Ga3AlPAs3 in Pmm2, +1% biaxial strain in the (001) plane by r2SCAN meta-GGA => lattice parameter a 4.013 Å, b 8.029 Å, cell length c 5.560 Å, density 4.560 g/cm³, avg. NN distance r_NN 2.422 Å, d_min(Al–first shell) 2.399 Å
PNO2F6 in C2/m, no. 12 by rVV10 (remark: doubtful) => lattice parameter a 8.680 Å
Cd3In2GaP3Se3 in Cm by HSE06 hybrid DFT => lattice parameter a 7.208 Å, b 12.49 Å, cell length c 7.367 Å, density 5.119 g/cm³, avg. NN distance r_NN 2.509 Å, conventional unit cell angle β 109.0 degrees
barium nickel oxide (Ba3NiO4) in R-3c, no. 167, +2.4% uniaxial strain along [11-20] by r2SCAN meta-GGA => lattice parameter a 7.823 Å, cell length c 16.57 Å, density 5.971 g/cm³, avg. NN distance r_NN 2.271 Å, d_min(Ni–first shell) 1.817 Å, longest center-to-vertex distance in the Ni coordination polyhedron 1.825 Å
NbWAsP in Imm2, no. 44 by r2SCAN meta-GGA => lattice parameter a 3.323 Å, b 3.369 Å, cell length c 11.43 Å, density 9.932 g/cm³, avg. NN distance r_NN 2.504 Å
zirconium titanium nitride (ZrTi2N) in C2/m, no. 12 by r2SCAN meta-GGA => lattice parameter a 4.663 Å, b 8.492 Å, cell length c 3.059 Å, density 5.510 g/cm³, avg. NN distance r_NN 2.119 Å, mean N–neighbor distance (4 nearest neighbors) 2.048 Å
Be4TeO7 in F-43m by r2SCAN meta-GGA => lattice parameter a 7.582 Å, density 4.200 g/cm³, avg. NN distance r_NN 1.652 Å; vs experiment: a = 7.577 Å (cubic, neutron powder diffraction), density = 4.2 g/cm³ (cubic, powder, measured density)
Ge2Te3 in P-31m by r²SCAN+rVV10 => lattice parameter a 6.940 Å, cell length c 7.064 Å, density 5.951 g/cm³, avg. NN distance r_NN 2.614 Å, mean Ge–neighbor distance (4 nearest neighbors) 2.733 Å
fergusonite lutetium niobate by HSE06 hybrid DFT => lattice parameter a 6.984 Å, b 10.86 Å, cell length c 5.040 Å, density 7.729 g/cm³, avg. NN distance r_NN 1.937 Å, conventional unit cell angle β 131.7 degrees; vs experiment: a = 6.981, b = 10.827, c = 5.041 Å (single crystal, single-crystal X-ray diffraction, on the paper's own axes)
K2TlVSe4 in I-42m by HSE06 hybrid DFT => lattice parameter a 8.014 Å, cell length c 7.799 Å, density 4.306 g/cm³, avg. NN distance r_NN 2.637 Å, d_min(K–first shell) 3.307 Å, longest center-to-vertex distance in the K coordination polyhedron 3.307 Å
YIn4N5 in I-4m2 by r2SCAN meta-GGA => lattice parameter a 3.588 Å, cell length c 25.04 Å, density 6.370 g/cm³, avg. NN distance r_NN 2.181 Å
beta-MoB2 in R-3m, at 5 GPa by r2SCAN meta-GGA => lattice parameter a 2.995 Å, cell length c 20.80 Å, density 7.250 g/cm³, avg. NN distance r_NN 1.924 Å, d_min(B–first shell) 1.730 Å, longest center-to-vertex distance in the B coordination polyhedron 1.838 Å; vs experiment: MoB2 (R-3m) at ambient pressure: a = 3.008, c = 20.886 Å (powder, 300 K, X-ray diffraction); MoB2 (rhomb, R-3m) at ambient pressure: density = 7.12 g/cm³
indium bismuth telluride (InBiTe2) in R-3m, no. 166 by r2SCAN meta-GGA => lattice parameter a 4.549 Å, cell length c 22.56 Å, density 7.136 g/cm³, avg. NN distance r_NN 3.209 Å
InAlPAs in Pmm2, -2.4% biaxial strain in the (010) plane by r2SCAN meta-GGA => lattice parameter a 3.973 Å, b 4.167 Å, cell length c 5.653 Å, density 4.395 g/cm³, avg. NN distance r_NN 2.428 Å, d_min(In–first shell) 2.537 Å
Ge2N2O in Cmc2_1, no. 36 by r2SCAN meta-GGA => lattice parameter a 9.330 Å, b 5.775 Å, cell length c 5.124 Å, density 4.554 g/cm³, avg. NN distance r_NN 1.784 Å, d_min(Ge–first shell) 1.758 Å; vs experiment: a = 9.312, b = 5.755, c = 5.105 Å (diffraction, on the paper's own axes)
LaIBr2 in Cmc21, -1% uniaxial strain along [100] by r²SCAN+D3(BJ) => lattice parameter a 4.251 Å, b 13.51 Å, cell length c 9.628 Å, density 5.114 g/cm³, avg. NN distance r_NN 3.070 Å, d_min(I–first shell) 3.286 Å
zinc-blende beryllium selenide by r2SCAN meta-GGA => lattice parameter a 5.162 Å, density 4.248 g/cm³, avg. NN distance r_NN 2.235 Å, mean Be–neighbor distance (4 nearest neighbors) 2.235 Å; vs experiment: a = 5.139 Å (sphalerite, 298 K), density = 4.315 g/cm³ (sphalerite)
indium gallium aluminum antimonide (InGa2AlSb4) in I-4, no. 82, +2% uniaxial strain along [110] by r2SCAN meta-GGA => lattice parameter a 6.314 Å, cell length c 12.36 Å, density 5.181 g/cm³, avg. NN distance r_NN 2.685 Å, d_min(In–first shell) 2.818 Å, longest center-to-vertex distance in the In coordination polyhedron 2.833 Å
YAl2 in P6/mmm, -2% biaxial strain in the (0001) plane by r2SCAN meta-GGA => lattice parameter a 4.424 Å, cell length c 3.651 Å, density 3.833 g/cm³, avg. NN distance r_NN 2.749 Å, d_min(Y–first shell) 3.140 Å, longest center-to-vertex distance in the Y coordination polyhedron 3.651 Å; vs experiment: unstrained YAl2 (Fd-3m): density = 3.933 g/cm³ (X-ray density)
Cd3SnS2Te2 in P3m1, no. 156, at 6 GPa by HSE06 hybrid DFT => lattice parameter a 4.143 Å, cell length c 15.22 Å, density 5.691 g/cm³, avg. NN distance r_NN 2.599 Å, mean distance d_avg of the 4 nearest atoms from the Sn site 2.918 Å
hafnium lead oxide (Hf3PbO8) in Immm, no. 71, -3% biaxial strain in the (001) plane by r2SCAN meta-GGA => lattice parameter a 6.334 Å, b 6.667 Å, cell length c 6.998 Å, density 9.784 g/cm³, avg. NN distance r_NN 2.053 Å, d_min(Hf–first shell) 2.034 Å
CdZnGe2Bi4 in I-4, no. 82 by r2SCAN meta-GGA => lattice parameter a 6.470 Å, cell length c 12.70 Å, density 7.243 g/cm³, avg. NN distance r_NN 2.762 Å, d_min(Bi–first shell) 2.739 Å, longest center-to-vertex distance in the Bi coordination polyhedron 2.872 Å
AlB2N3 in Cmc2_1, no. 36, at 8 GPa by r2SCAN meta-GGA => lattice parameter a 2.699 Å, b 14.53 Å, cell length c 4.313 Å, density 3.560 g/cm³, avg. NN distance r_NN 1.598 Å, d_min(B–first shell) 1.549 Å
lanthanum nickel oxide (LaNiO4) in P-1, no. 2 by DFT (PBEsol) => lattice parameter a 3.905 Å, b 3.941 Å, cell length c 5.828 Å, density 5.668 g/cm³, avg. NN distance r_NN 1.776 Å